Calculated properties

According to r2SCAN, VCuB in Pnma (no spin) has a calculated band gap of 0.00 eV. According to HSE06, layered LiCrO2 in R-3m has a volume of 8.7 Å³ per atom. Experiment gives LiCrO2 (R-3m) a volume of 8.76 Å³/atom (diffraction). According to r2SCAN, KSrPd2Ge2 in P2_1 has an energy of formation of -0.54 eV per atom. According to r2SCAN, SrMgH4 in Cmc2_1 has a volume of 12.4 Å³ per atom. At the r2SCAN level, LaRh4As12 in Im-3 shows a net moment of 0.00 μB per atom. At the r2SCAN level, ScVO3 in Cc shows an energy of formation of -3.22 eV per atom. According to r2SCAN, PbMn3O6 in R3 has a calculated least direct gap of 1.14 eV. According to r²SCAN+rVV10, PbHfO3 in P4mm has an energy of formation of -2.80 eV per atom. At the HSE06 level, CuSc2InS4 in Cmcm shows a calculated least direct gap of 0.98 eV. According to PBE, LaIr5 in P6/mmm has an energy of formation of -0.27 eV per atom. According to r2SCAN, Li2CN2 in I4/mmm has a density of 1.53 g/cm³, an energy above competing phases of -367 meV/atom and a cohesive energy of 4.83 eV/atom. In the lab, it shows a density of 1.51 g/cm³ (tetragonal). At the r2SCAN level, PaMo6S8 in R-3 (remark: the magnetic order is undecided) shows a largest atomic moment of 0.92 μB, a magnetisation of 0.04 T and a lead of parallel spins over the best other order of 2 meV per magnetic atom. According to G0W0 with spin-orbit coupling, Cs2Pt3S4 in Fmmm has a calculated band gap of 2.72 eV. According to HSE06, Na6PbO5 in I4mm has an energy of formation of -1.26 eV per atom. At the r²SCAN+rVV10 level, BaCa2Bi2 in P-3m1 shows an energy of formation of -1.13 eV per atom. According to r2SCAN, LiHgInPb in Pmm2 has a density of 8.93 g/cm³, an energy above competing phases of 57 meV/atom, a cohesive energy of 1.96 eV/atom and a states at Fermi level of 0.39 per eV per atom.